Computed values

| Formula | Space group | System | Method | Remark | Result | measured |
|---|---|---|---|---|---|---|
| In3GaSe4 | P3m1, trigonal | +0.5% biaxial strain in the (11-20) plane | PBE+D3 | - | calculated band gap 0.33 eV | - |
| Ti4ZnGeC2 | P-6m2, hexagonal | - | PBE | - | cell volume per atom 13.7 Å^3/atom | - |
| berlinite (AlPO4) | P3121, trigonal | at 5 GPa | PBEsol | - | ΔV/V -11.98 % | - |
| BaSrTi2O6 | Pm, monoclinic | at 3 GPa | PET-MAD-S 1.6 (machine-learned potential) | - | cell volume per atom 12.2 Å^3/atom | - |
| AlBa2NbO6 | P4/mmm, tetragonal | - | PBEsol | - | Hill shear modulus 110.4 GPa; E_Hill 272.0 GPa; C11 323.6 GPa; C12 105.5 GPa; C13 106.3 GPa | - |
| Ga2Al2PAs3 | P-4m2, tetragonal | +1% biaxial strain in the (001) plane | PET-OMAD-S (machine-learned potential) | - | E_strain 1.399 meV per atom; average of the two in-plane principal stresses (tension taken as positive) 0.999 GPa | - |
| TaNb3S8 | P-6m2, hexagonal | - | optB88-vdW | doubtful | DOS within ~0.4 eV of EF 0.680 states/eV per atom | - |
| MoMnO4 | Cmmm, orthorhombic | - | rSCAN | doubtful: it includes the strain energy of another functional's geometry | heat of formation -2.10 eV/atom | MoMnO4 (C2/m): formation enthalpy = -290.7 kcal/mol (298 K) |
| PbCdSe2 | P-6m2, hexagonal | - | rev-vdW-DF2 | - | heat of formation -0.29 eV/atom | - |
| HfTi4Se10 | P-3m1 | +2.4% biaxial strain in the (0001) plane, other dimensions held | PBE | - | DOS within ~0.4 eV of EF 0.292 states/eV per atom | - |
| Pb4S2SeTe | Cmmm | - | LAK | - | calculated smallest direct gap 0.553 eV | - |
| α-quartz GeO2 | P3221, trigonal | - | PBE | - | calculated band gap 3.09 eV | band gap = 6.6 eV (hexagonal, quartz type) |
| wurtzite GaN | P63mc, hexagonal | - | GFN1-xTB (tight binding) | - | cell volume per atom 13.0 Å^3/atom | volume = 11.52 Å³/atom (diffraction) |
| Bi2Se2Te | - | freestanding sheet | LDA | - | lowest zone-center optical phonon frequency (negative if imaginary) 43.29 cm^-1 | - |
| alpha-MgCl2 | R-3m | - | r2SCAN+D3(BJ)-ATM | - | static εr 5.2 | - |
| Pd3Sn2Bi2 | Cm, monoclinic | at 9 GPa | PBEsol | - | cell volume per atom 20.1 Å^3/atom | - |
| Zn4SSe3 | Pmm2, orthorhombic | - | rev-vdW-DF2 | - | cell volume per atom 20.8 Å^3/atom | - |
| PbZrO3 | P4mm | - | LDA | - | calculated smallest direct gap 2.578 eV | - |
| HfWN2 | P-6m2 | - | PBE | - | DOS within ~0.2 eV of EF 0.290 states/eV per atom | - |
| HfO2 | Pca21 | +2% biaxial strain in the (001) plane | HSE06@PBE | - | calculated smallest direct gap 6.566 eV | unstrained HfO2 (phase not stated): smallest direct gap = 5.9 eV |
| Ge2TeSe | Pmc21, orthorhombic | - | rev-vdW-DF2 | - | cell volume per atom 25.9 Å^3/atom | - |
| Hf3ZrO8 | P-42m | -2% uniaxial strain along [001] | PBEsol | - | cell volume per atom 10.7 Å^3/atom | - |
| AlGaMgO4 | R3m | - | MACE-MPA-0 (machine-learned potential) | - | cell volume per atom 10.6 Å^3/atom | - |
| PdFe3 | R-3m, rhombohedral | - | PW91 | - | DOS within ~0.2 eV of EF 0.902 states/eV per atom; mean Fermi speed 2.994 10⁵ m/s; spin polarisation of the electronic states near the Fermi level -57.05 %; highest spin magnetic moment among all atomic sites 2.758 Bohr magnetons | - |